When ordered Mg$_{0.5}$Cd$_{0.5}$Se (I$\bar{4}$2d) is calculated with r2SCAN+D3(BJ)-ATM, the calculated minimum vertical band gap is 2.167 eV.

We ran DFT (r2SCAN) on WTiC$_2$ (R$\bar{3}$m) and found that its lattice parameter a is 3.059 Å, its lattice constant c is 15.09 Å, its volumetric mass density is 10.42 g/cm3 and its mean distance to the closest neighbouring atom is 2.166 Å.

We ran hybrid DFT (HSE06) on B5PAsSb3 (R3m) and found that its calculated minimum vertical band gap is 1.708 eV.

When Hf3ZrN2S2 (P3m1) is calculated with MACE-MPA-0 (machine-learned potential), the B$_0$ is 163 GPa.

We ran r2SCAN+SOC on Ca$_2$AuGa$_3$ (Cm) and found that its enthalpy of formation is -0.69 eV atom⁻¹.

We ran PET-OMAD-S (machine-learned potential) on AgIn$_2$Sb (Cm) (remark: without LO-TO splitting) and found that its highest-frequency Γ mode without LO–TO splitting is 136 cm-1.

We ran PET-MAD-S 1.6 (machine-learned potential) on Ga$_3$Al$_3$P$_2$As$_4$ (P3m1) and found that its lowest ω$_{opt}$(Γ) (< 0 if imaginary) is 41.55 cm-1.

We ran PET-OMat-S (machine-learned potential) on Cr$_2$FeAl (Pmmm) (biaxially strained by +2.4% in the (001) plane) and found that its E(ε) − E(0) is 10.72 meV atom⁻¹ and its half-trace of the in-plane stress tensor (compression negative) is 5.774 GPa.

We ran PET-MAD-S 1.6 (machine-learned potential) on In$_3$Al$_2$P$_4$Bi (R3m) (remark: without LO-TO splitting) and found that its highest-frequency Γ mode without LO–TO splitting is 422 cm-1.

When gray tin (Sn) (biaxially strained by -2.4% in the (001) plane) is calculated with MACE-MPA-0 (machine-learned potential), the mean atomic volume is 35.1 Å3/atom. Experimentally, unstrained Sn (Fd-3m) has a volume of 34.19 Å³/atom (diffraction).

When Li$_2$Ga$_2$Se$_3$Te (C2) (biaxially strained by -2% in the (010) plane) is calculated with hybrid DFT (HSE06), the calculated minimum vertical band gap is 2.963 eV.

When Sr$_2$Mg$_2$Au$_2$SiGe$_3$ (C2) is calculated with PET-OMat-S (machine-learned potential), the transverse elastic wave velocity in the polycrystal is 2.357 km s⁻¹ and the Debye characteristic temperature from elastic data is 278.6 K.

When rhombohedral BaTiO$_3$ (R3m) (external pressure of 8 GPa) is calculated with rigid-ion Morse (force field), the mean atomic volume is 12.3 Å3/atom. In the lab, BaTiO3 (R3m) at ambient pressure shows a volume of 12.84 Å³/atom (diffraction).

When PtAlO$_2$ (R$\bar{3}$m) is calculated with BEEF-vdW, the lowest ω$_{opt}$(Γ) (< 0 if imaginary) is 168.8 cm-1.

When Hg3ZnS2Te2 (Pmm2) (+1.2% biaxial strain in the (001) plane) is calculated with DFT (r2SCAN), the mean atomic volume is 28.9 Å3/atom.

When AlBAs$_2$ (P$\bar{4}$m2) (at the lattice parameters of AlBP$_2$) is calculated with DFT (r2SCAN), the hole eff. mass (directional harmonic avg.) is 0.249 m_e.

We ran DFT (PBEsol) on Al$_2$GeTe (I$\bar{4}$2d) (shear strain of +1.5% between the [100] and [001] directions) (remark: without LO-TO splitting) and found that its highest-frequency Γ mode without LO–TO splitting is 381 cm-1.

We ran hybrid DFT (HSE06) on 2H-SiC (uniaxial strain ∥ [1$\bar{1}$00]: -0.8%) and found that its calculated E$_{gap}$ is 3.17 eV. In experiments on unstrained SiC (2H, P63mc), the band gap is 3.2 eV.

We ran DFT (PBEsol) on AgIrS$_2$ (R3m) (at the lattice parameters of KIrS$_2$) and found that its calculated E$_{gap}$ is 0.00 eV.

When Sr2Ag2AsPO8 (Amm2) (+2% uniaxial strain along [010], other dimensions held) is calculated with DFT (PBEsol), the lowest ω$_{opt}$(Γ) (< 0 if imaginary) is 36.68 cm-1, the mean clamped-ion dielectric constant is 3.642 and the n$_{avg}$ (long-wavelength limit, mean over directions) is 1.908.

When Mg3Ir2Ag (P4/mmm) is calculated with PBEsol+SOC, the calculated E$_{gap}$ is 0.00 eV.

We ran HSE12s on YCo2B2 (Fddd) and found that its DOS within ~0.2 eV of E$_F$ is 0.305 states/eV per atom.

When RbAg₂H₂F (I4/mmm) (fixed RbK₂H₂F cell) is calculated with hybrid DFT (HSE06), the calculated minimum vertical band gap is 2.730 eV.

We ran r2SCAN+D3(BJ)+SOC on PtS$_2$ (P6$_3$mc) and found that its calculated minimum vertical band gap is 1.304 eV.

We ran DFT (r2SCAN) on Nb$_4$Mo$_3$Pt (Pmmm) and found that its DOS within ~0.2 eV of E$_F$ is 0.646 states/eV per atom.

When Ag2ZnSiSTe3 (Cm) is calculated with DFT (r2SCAN), the enthalpy of formation is -0.28 eV atom⁻¹.

We ran DFT (r2SCAN) on tetragonal perovskite SrHfO$_3$ (biaxially strained by -1.5% in the (110) plane) and found that its lowest ω$_{opt}$(Γ) (< 0 if imaginary) is -98.01 cm-1, its mean clamped-ion dielectric constant is 4.091 and its n$_{avg}$ (long-wavelength limit, mean over directions) is 2.022.

We ran DFT (r2SCAN) on Co$_3$PdN (Pm$\bar{3}$m) and found that its DOS within ~0.2 eV of E$_F$ is 0.671 states/eV per atom, its spin polarisation near the Fermi level is -78.97 % and its highest spin magnetic moment among all atomic sites is 1.796 μB. Experimentally, Co3PdN (Pm-3m) has an ordered moment of 1.2 μB (film, for Co, magnetometry).

When Au4Zn (I4/mmm) is calculated with PET-OMat-S (machine-learned potential), the B$_0$ is 125 GPa.

When NbCu$_2$Al (P4mm) is calculated with DFT (PBEsol), the mean atomic volume is 13.7 Å3/atom.

When ordered Si$_{0.5}$Sn$_{0.5}$ (P$\bar{6}$m2) (external pressure of 2 GPa) is calculated with r2SCAN-L, the mean atomic volume is 26.3 Å3/atom.

When PtZnAg$_2$ (P$\bar{6}$m2) (at the lattice parameters of PtAuAg$_2$) is calculated with hybrid DFT (HSE06), the DOS within ~0.2 eV of E$_F$ is 0.256 states/eV per atom.